Task: estimate the r²SCAN result for Sb2O5 [C2/c] (remark: without LO-TO splitting).
Answer: ω_max(Γ) 863 cm^-1

Q: What does HSE give for tetragonal LaCu₄Zn₂ [I4/mmm] (remark: doubtful: it includes the strain energy of another functional's geometry)?
A: The formation enthalpy is -0.21 eV/atom.

Q: What does PBEsol+DMFT give for monoclinic ZrTiTe₄ [P2/m]?
A: The largest screened d-shell local moment in the paramagnetic phase is 0.117 μB, the largest instantaneous d-electron local moment is 1.535 μB and the quasiparticle mass enhancement is 1.097.

Task: estimate the r²SCAN result for tetragonal SnGeN₂ [I-42d].
Answer: softest optical mode frequency at q = 0 (negative if unstable) -265.0 cm^-1

Q: What does TASK give for tetragonal RbTaAs₂ [I-42d]?
A: The electron band mass is 0.48 mₑ.

Q: What does DFT-LDA give for ZrNbRe2 [P4/mmm] (+3.38% shear strain between [100] and [001])?
A: The softest optical mode frequency at q = 0 (negative if unstable) is 128.2 cm^-1.

Q: What does r2SCAN+rVV10 give for trigonal BaSnWO₆ [P312] (in the BaPtWO₆ lattice)?
A: The calculated minimum direct band gap is 3.151 eV.

Q: What does r²SCAN give for monoclinic Zr₄V₃CrGe₄ [C2/m] (under 10 GPa)?
A: The calculated band gap E_g is 0.00 eV.

Task: estimate the WC result for rhombohedral Ca₂Ga₄SO₇ [R3m] (remark: doubtful: it includes the strain energy of another functional's geometry).
Answer: formation enthalpy -2.01 eV/atom

Task: estimate the HSE result for tetragonal Ag₂Zn [I4/mmm] ((100)-plane biaxial strain: +1.2%) (remark: without LO-TO splitting).
Answer: ω_max(Γ) 156 cm^-1

Task: estimate the N12 result for monoclinic InGa₄P₄Sb [Cm].
Answer: calculated band gap E_g 0.88 eV

Task: estimate the GGA-PBEsol result for cubic strontium chloride.
Answer: lattice thermal conductivity (κ_xx + κ_yy + κ_zz)/3 at 300 K 2.855 W/m·K and average lattice thermal conductivity of the isotopically pure crystal at 300 K 2.878 W/m·K
In the lab, SrCl2 (Fm-3m) shows a thermal conductivity of 2.2074 W/(m K) (ceramic, 299.01 K, 99% dense, hot pressed with 3 vol% TiO2, corrected for radiation and TiO2, radial heat flow).

Task: estimate the GGA-PBEsol result for monoclinic Ta₃Al₂Si₄ [C2].
Answer: average volume per atom 14.9 Å³ per atom

Task: estimate the GGA-PBEsol result for orthorhombic WTiO₄ [Imm2] (remark: without LO-TO splitting).
Answer: ω_max(Γ) 830 cm^-1

Task: estimate the WC result for MgLu2SiO6 [R-3].
Answer: average volume per atom 10.1 Å³ per atom

Q: What does GGA-PBEsol give for orthorhombic Ag₂FeSnS₄ [Fmm2]?
A: The average volume per atom is 21.8 Å³ per atom.
As measured, Ag2FeSnS4 (I-42m) has a volume of 22.57 Å³/atom (diffraction).

Q: What does r²SCAN give for rhombohedral InGa₂AlO₆ [R-3]?
A: The formation enthalpy is -2.23 eV/atom.

Task: estimate the OFR2 result for PdCu4 [I4/m] (+2.25% uniaxial strain along [001]).
Answer: density of electronic states g(E) within roughly 0.2 eV on either side of the Fermi level 0.323 states/eV per atom, strain energy E_s 1.586 meV per atom and axial stress under uniaxial loading (tensile positive) 1.830 GPa

Task: estimate the r²SCAN result for cubic dititanium carbide.
Answer: electron-phonon coupling constant λ 0.172 and mean free path of electrons at 300 K 9.358 nm

Q: What does HSE give for orthorhombic Na₄InI₅ [Immm] (remark: without LO-TO splitting)?
A: The ω_max(Γ) is 151 cm^-1.

Q: What does HSE give for monoclinic In₂Ga₂AsSb₂P [Pm] (remark: doubtful: the gap is so narrow that the bands may be inverted)?
A: The directional harmonic mean hole mass ⟨1/m_h*⟩⁻¹ is 0.072 mₑ.

Task: estimate the r²SCAN result for tetragonal Ge₂SeTe [I-42d].
Answer: softest optical mode frequency at q = 0 (negative if unstable) -91.83 cm^-1

Q: What does r2SCAN+D3(BJ) give for orthorhombic tin telluride [Cmcm]?
A: The average volume per atom is 38.0 Å³ per atom.
Measurements on SnTe (Fm-3m) find a volume of 31.45 Å³/atom (diffraction).

Q: What does BLYP give for MgW2Si2 [P4/mbm]?
A: The calculated band gap E_g is 0.00 eV.

Task: estimate the SevenNet-l3i5 (machine-learned potential) result for Ca3SeC3 [P-6m2].
Answer: B_0 54 GPa

Task: estimate the r²SCAN result for Cd3ZnTe4 [Pm].
Answer: length of lattice vector a 7.478 angstrom, unit-cell parameter b 4.540 angstrom, cell parameter along the c axis 7.895 angstrom, mass density 5.657 g/cm³, average distance from each atom to its closest neighbor 2.747 angstrom and conventional unit cell angle β 90.03 deg

Q: What does HSE give for tetragonal AgGa₂Zn₅ [I4/mmm]?
A: The average volume per atom is 16.1 Å³ per atom.

Task: estimate the HSE result for tetragonal Sc₄BiSb₃Se₄ [I4mm].
Answer: average volume per atom 24.3 Å³ per atom

Task: estimate the GGA-PBEsol result for tetragonal Na₂RuClBr₅ [I4mm].
Answer: softest optical mode frequency at q = 0 (negative if unstable) -49.46 cm^-1

Q: What does r2SCAN+rVV10 give for orthorhombic TiMnAu₄ [Cmmm]?
A: The net magnetization is 0.79 μB per atom.

Q: What does r²SCAN give for rhombohedral In₇P₄As₃ [R3m]?
A: The calculated band gap E_g is 0.53 eV.

Q: What does HSE give for rhombohedral Zr₂CrFe₃ [R-3m] (remark: not the ground state; doubtful)?
A: The softest optical mode frequency at q = 0 (negative if unstable) is 124.6 cm^-1.